Heusler FeCo₂Ge (Fm-3m, #225) ((110)-plane biaxial strain: -3%, cell clamped out of plane) was studied in DFT (r2SCAN), where its total magnetic moment per atom equals 1.50 μB/atom. In experiments on unstrained FeCo2Ge (Fm-3m), the saturation moment per atom is 1.525 μB (polycrystal, magnetometry).

Zr₄InBi (Cmmm, #65) was studied in DFT (r2SCAN), where its density of states within about 0.2 eV of the Fermi energy equals 0.620 states/eV per atom.

Within DFT-PBEsol, ScRu2Co (P4/mmm) is found to have a formation energy per atom of -0.01 eV per atom.

Hf₄AuCu₂Ga (R-3m, #166) was studied in MACE-MPA-0 (machine-learned potential), where its bulk modulus equals 123 GPa.

Within vdW-DF-C09, double perovskite LiLa₂TaO₆ (remark: doubtful) is found to have a direction-averaged hole mass m_h (harmonic mean) of 2.357 m₀.

Ca₃Ag₃As₂Sb (P-62m, #189) was studied in DFT (r2SCAN), where its G_Hill equals 38.04 GPa, its E_VRH equals 95.15 GPa, its second-order elastic constant C11 equals 107.8 GPa, its second-order elastic constant C12 equals 33.50 GPa, its second-order elastic constant C13 equals 42.92 GPa and its second-order elastic constant C33 equals 119.9 GPa.

Within DFT (r2SCAN), Ba2MnWO6 (I4/mmm) (remark: not the ground state) is found to have a maximum atom-resolved spin moment of 4.467 μB. When Ba2MnWO6 (cubic double perovskite, Fm-3m) is measured, the ordered moment is 4.5 μB (for Mn, 2 K, neutron powder diffraction).

Within r²SCAN+SOC, CaLa₅S₈ (I-4, #82) is found to have a formation energy per atom of -2.50 eV per atom.

MgZn₆S₆Se (R3m, #160) (-1% (0001) biaxial strain) was studied in hybrid DFT (HSE06), where its calculated band gap E_g equals 2.80 eV.

Within DFT (r2SCAN), NbW₂Al (I4₁/amd, #141) is found to have a formation energy per atom of 0.13 eV per atom.

Within DFT (LDA), Pb₂Sn₂HgS₅ (Cm, #8) (remark: doubtful: it includes the strain energy of another functional's geometry) is found to have a formation energy per atom of -0.47 eV per atom.

Within DFT (r2SCAN), ScIr₂Ga₄ (R-3m, #166) is found to have a formation energy per atom of -0.68 eV per atom.

Mg2Zn2TeS3 (Cm) was studied in MACE-MPA-0 (machine-learned potential), where its bulk modulus equals 53 GPa.

Within r²SCAN+D3(BJ), SnClI₃ (P6₃mc, #186) is found to have a calculated band gap E_g of 1.69 eV.

La₄NiO₈ (Cmmm, #65) was studied in PET-OMAD-S (machine-learned potential), where its average volume per atom equals 13.7 Å^3/atom.

Within PET-OMAD-S (machine-learned potential), Cd₂Zn₅Te₇ (R3m, #160) is found to have a formation energy per atom of -0.38 eV per atom.